Formula, Symmetry, System, Theory, Volume [Å³/atom], lab value
PtIn2, Fm-3m, -, r2SCAN, 21.9, volume = 21.37 Å³/atom (diffraction)
rhombohedral SrMg₂Mo₃O₁₂, R3̄c, -, r2SCAN, 16.8, -
CsCl-type OsSi, -, -, r2SCAN, 12.7, OsSi (P213): volume = 13.22 Å³/atom (diffraction)
monoclinic HgBe₃F₆, Cm, treated as non-magnetic, r²SCAN+rVV10, 16.9, -
Fe3Be2Si3, P4/mmm, -, PBEsol, 9.7, -
orthorhombic Dy₃NiGe₂, Pnma, -, r2SCAN, 22.1, -
hexagonal CsNdO₂, P6₃/mmc, -, r2SCAN, 20.2, volume = 20.03 Å³/atom (diffraction)
tetragonal TeSe, P4/nmm, -, r2SCAN, 32.2, -
orthorhombic BaBeI₄, Pnma, -, r²SCAN+rVV10, 40.4, -
tetragonal Ca₈MnGe, P4/nmm, -, r2SCAN, 36.9, -
monoclinic LiAsSe₂, Pm, -, r²SCAN+rVV10, 21.5, "LiAsSe2 (Cc): volume = 21.74 Å³/atom (100 K, diffraction)"
tetragonal Fe₈Co₃Pt, I4/mmm, -, r2SCAN, 12.0, -
Al2BiSb2, P3m1, -, r2SCAN, 31.0, -
Ta3Ge2, P4/mbm, -, r2SCAN, 16.5, -
monoclinic Cu₂HgSiTe₃S, Cm, -, r²SCAN+rVV10, 25.2, -
rhombohedral TiNbCN, R3m, -, r2SCAN, 10.4, -